DFT results

We ran r²SCAN with HSE06 band edges on the Pb<sub>Bi</sub> defect in Bi<sub>5</sub>O<sub>7</sub>(NO<sub>3</sub>) (P2<sub>1</sub>/c, #14) (4e site (0.3, 0.56, 0.41), in equilibrium with the decomposition products of the host) and found that its formation energy with Fermi level in mid gap is 0.04 eV. We ran r²SCAN+SOC on mobile holes (h⁺) in double perovskite Sr<sub>2</sub>InTaO<sub>6</sub> and found that its highest power factor over relaxation time (300 K) is 24 ×10¹⁰ W/(m K² s), its highest power factor over relaxation time (600 K) is 29 ×10¹⁰ W/(m K² s) and its highest power factor over relaxation time (900 K) is 30 ×10¹⁰ W/(m K² s). We ran r²SCAN+SOC on cobalt manganese nitride (CoMn<sub>3</sub>N<sub>4</sub>) (I-42m, #121) and found that its magnetic anisotropy constant is -0.19 MJ/m³ and its magnetic anisotropy energy is -0.026 meV per magnetic atom. When indium molybdenum sulfide (InMo<sub>4</sub>S<sub>8</sub>) (F-43m, #216) is calculated with r²SCAN, the quadrupole coupling size (Mo) is 1.43 MHz and the highest NQR line (Mo) is 0.430 MHz. When manganese nickel rhodium germanide (MnNiRhGe) (I-4m2, #119) is calculated with r²SCAN+SOC, the orbital moments (spins along c, Mn) is 0.025 μB and the orbital moments (spins along a, Mn) is 0.020 μB. When the Mössbauer hyperfine parameters of 193Ir in Ba<sub>2</sub>Ir<sub>2</sub>Si<sub>2</sub>B (C2/m, #12) is calculated with r²SCAN, the quadrupole splitting (Ir) is 1.39 mm/s, the field gradient Vzz (Ir) is 9.00 ×10²¹ V/m² and the field gradient's asymmetry (Ir) is 0.01. We ran r²SCAN on RhAu<sub>2</sub>Zn<sub>5</sub> intermetallic (I4/mmm, #139) and found that its field gradient Vzz (Au) is 8.29 ×10²¹ V/m², its field gradient's asymmetry (Au) is 0.00, its quadrupole coupling size (Au) is 110 MHz and its highest NQR line (Au) is 54.8 MHz. As measured, SbSI (Pnma) has a volume of 29.49 Å³/atom (diffraction). When paraelectric SbSI (Pnma) is calculated with revTPSS, the volume is 30.3 Å³/atom. When the W<sub>Nb</sub> defect in Nb<sub>2</sub>P<sub>4</sub>O<sub>15</sub> (P2<sub>1</sub>, #4) (at (0.22, 0.98, 0.9), Wyckoff 2a) is calculated with r²SCAN with HSE06 band edges (remark: further charges may be stable), the emission width at 300 K (hole capture at charge 0) is 0.79 eV. When holes in LaTeCl (P4/nmm) is calculated with HSE06+SOC, the Seebeck coefficient at 900 K (doping 1e+18 per cm³) is 534 μV/K, the Seebeck coefficient at 900 K (doping 1e+19 per cm³) is 431 μV/K, the Seebeck coefficient at 900 K (doping 1e+20 per cm³) is 241 μV/K and the Seebeck coefficient at 900 K (doping 1e+21 per cm³) is 83 μV/K. When the Mössbauer hyperfine parameters of 193Ir in silver iridium oxide (Ag<sub>3</sub>IrO<sub>4</sub>) (P4<sub>1</sub>22, #91) is calculated with r²SCAN, the quadrupole splitting (Ir) is 1.81 mm/s, the field gradient Vzz (Ir) is 10.6 ×10²¹ V/m² and the field gradient's asymmetry (Ir) is 0.82. We ran r²SCAN+rVV10 shifted to the HSE06 gap on copper technetium bromide (CuTcBr<sub>6</sub>) (C2/m, #12) and found that its direct absorption at 589 nm is 11 per μm. We ran r²SCAN on SrCa4Zn (P4/mmm) and found that its states at the Fermi level per eV per atom of its element (Sr 4d) is 0.45, its states at the Fermi level per eV per atom of its element (Ca 3d) is 0.50 and its states at the Fermi level per eV per atom of its element (Zn 3d) is 0.006. We ran r²SCAN on the Mössbauer hyperfine parameters of 189Os in rubidium osmium iridium phosphide (RbOsIrP<sub>2</sub>) (I-4m2, #119) and found that its quadrupole coupling (Os) is 13.00 mm/s, its field gradient Vzz (Os) is 18.3 ×10²¹ V/m² and its field gradient's asymmetry (Os) is 0.00. We ran HSE06+SOC on mobile holes (h⁺) in Ag<sub>4</sub>TeO<sub>5</sub> (I4/m, #87) and found that its Seebeck coefficient at 900 K (doping 1e+18 per cm³) is -339 μV/K, its Seebeck coefficient at 900 K (doping 1e+19 per cm³) is 428 μV/K, its Seebeck coefficient at 900 K (doping 1e+20 per cm³) is 466 μV/K and its Seebeck coefficient at 900 K (doping 1e+21 per cm³) is 272 μV/K. When the Cl<sub>O</sub> defect in rubidium lutetium oxide (RbLuO<sub>2</sub>) (R-3m, #166) (growth conditions most conducive to defect formation) is calculated with r²SCAN with HSE06 band edges (remark: further charges may be stable), the formation energy with Fermi level in mid gap is 1.87 eV. When Sc<sub>4</sub>PN<sub>2</sub> (Cmcm, #63) is calculated with r²SCAN, the field gradient's asymmetry (P) is 0.44 and the field gradient's asymmetry (N) is 0.31. When mobile holes (h⁺) in ruthenium boride (Ru<sub>2</sub>B<sub>3</sub>) (P6<sub>3</sub>/mmc, #194) is calculated with r²SCAN+SOC (remark: The undoped crystal's own electrons and holes change the coefficient by 10 μV/K or more up to 10²¹ per cm³ at 300 K, up to 10²¹ at 600 K and up to 10²¹ at 900 K, and the second set's often at heavier doping and lower temperature too. Those values hang on the overlap, and on giving electrons and holes the same relaxation time. r2SCAN can close a real gap), the Seebeck coefficient at 900 K (doping 1e+18 per cm³) is 6 μV/K, the Seebeck coefficient at 900 K (doping 1e+19 per cm³) is 6 μV/K, the Seebeck coefficient at 900 K (doping 1e+20 per cm³) is 6 μV/K and the Seebeck coefficient at 900 K (doping 1e+21 per cm³) is 6 μV/K. When Ba8PdAu2Zn (P2/m) is calculated with r²SCAN, the quadrupole coupling size (Au) is 26.0 MHz, the highest NQR line (Au) is 14.3 MHz and the field gradient's asymmetry (Zn) is 0.60. When the 197Au Mössbauer spectrum of Sc2AuGe (P21/m) is calculated with r²SCAN, the quadrupole splitting (Au) is -1.70 mm/s, the field gradient Vzz (Au) is -14.0 ×10²¹ V/m² and the field gradient's asymmetry (Au) is 0.97. When yttrium scandium sulfide (YSc<sub>3</sub>S<sub>6</sub>) (P2<sub>1</sub>/m, #11) is calculated with HSE06+SOC, the undoped Seebeck coefficient with scattering by density of states (900 K) is 12 μV/K. We ran r²SCAN on Ti2Pt2GaAl (P-6m2) and found that its Curie Weiss temperature is 16 K. In experiments on GeTe (R3m), the bulk modulus is 49.9 GPa. When alpha-GeTe is calculated with r²SCAN+rVV10, the bulk modulus is 37 GPa. We ran r²SCAN+rVV10 on PaOBr (P2/m, #10) and found that its electrons per atom (filled shells, Pa 6d) is 1.8, its band centre from the valence band top (filled shells, Pa 6d) is -4.99 eV, its electrons per atom (filled shells, Pa 5f) is 1.8, its band centre from the valence band top (filled shells, Pa 5f) is -1.43 eV, its electrons per atom (filled shells, O 2p) is 4.5 and its band centre from the valence band top (filled shells, O 2p) is -6.52 eV.